When a (100)-oriented MgLiKSbP surface (P4/nmm) is calculated with r2SCAN+rVV10, the surface energy is 0.61 J/m2.

We ran r2SCAN+rVV10 on 3R-WS2 (R3m) (temperature: 300) and found that its lattice thermal conductivity in its best direction at 300 K by the Boltzmann equation in r2SCAN is 197.41 W/(m K), its mean lattice thermal conductivity with one isotope of each element at 300 K by the Boltzmann equation in r2SCAN is 179.80 W/(m K), its share of the heat-carrying phonons' scattering that is by four-phonon collisions at 300 K by the Boltzmann equation in r2SCAN is 5.1 %, its free path beyond which half of the heat is carried at 300 K by the Boltzmann equation in r2SCAN is 337.5 nm, its lattice thermal conductivity along a at 300 K by the Boltzmann equation in r2SCAN is 197.41 W/(m K) and its lattice thermal conductivity along b at 300 K by the Boltzmann equation in r2SCAN is 197.41 W/(m K). Measurements on WS2 (P63/mmc) find a thermal conductivity of 124 W/(m K) (in the basal plane, 295 K).